Mg$_{2}$CdZnO$_{4}$ in R3m; DFT-PBE; mean electron mass 0.24 electron masses
SrMgO$_{2}$ in P4/mmm; MACE-MPA-0 (machine-learned potential); bulk modulus 102 GPa
YLuAl2O6 in I-42m, under 20 GPa; DFT-PBE (remark: without LO-TO splitting); top optical phonon 869 cm⁻¹
Cu$_{3}$In$_{2}$AlO$_{6}$ in C2/m, ε_[100] = -1%, uniaxial; CHGNet 0.3.0 (machine-learned potential); volume 12.8 Å³ per atom
PdS2 in Pbca, -3% uniaxial strain along [001], other dimensions held; DFT (LDA); density of states within about 0.4 eV of the Fermi level 0.264 states/eV per atom
ZrTiH4 in C2/m; DFT-PBEsol; calculated band gap 0.00 eV
Sc2BN3 in P-3m1; DFT-PBEsol; energy of formation -0.93 eV per atom
β-Y2Si2O7 in C2/m; PBEsol0; calculated band gap 7.14 eV
LiPtF$_{6}$ in R$\bar{3}$; SevenNet-l3i5 (machine-learned potential); volume 13.1 Å³ per atom
α-tungsten carbide; PET-OMat-S (machine-learned potential); volume 10.6 Å³ per atom [measured: volume 10.32 Å³/atom (diffraction)]
cubic strontium fluoride, external pressure of 6 GPa; PBE+D4; volume 15.4 Å³ per atom [measured: SrF2 (Fm-3m) at ambient pressure: volume 16.26 Å³/atom (diffraction)]
W$_{2}$MoSi$_{6}$ in Fmmm, ε_[010] = +0.8%, uniaxial; DFT-PBE; energy relative to the unstrained cell 1.250 meV/atom; uniaxial stress, positive in tension 3.748 GPa
zinc-blende ZnS; PET-MAD-S 1.6+D3(BJ) (machine-learned potential); volume 19.3 Å³ per atom [measured: volume 19.78 Å³/atom (diffraction)]
Cd4S3Te in P3m1, -2.4% biaxial strain in the (0001) plane; PBEsol0; calculated band gap 0.89 eV
indium in P6$_{3}$/mmc; WC; density of states within about 0.2 eV of the Fermi level 0.448 states/eV per atom; mean Fermi velocity 12.05 10⁵ m/s
tin arsenide in Fm$\bar{3}$m, at the lattice parameters of SnP; AM05; density of states within about 0.2 eV of the Fermi level 0.280 states/eV per atom; mean Fermi velocity 16.31 10⁵ m/s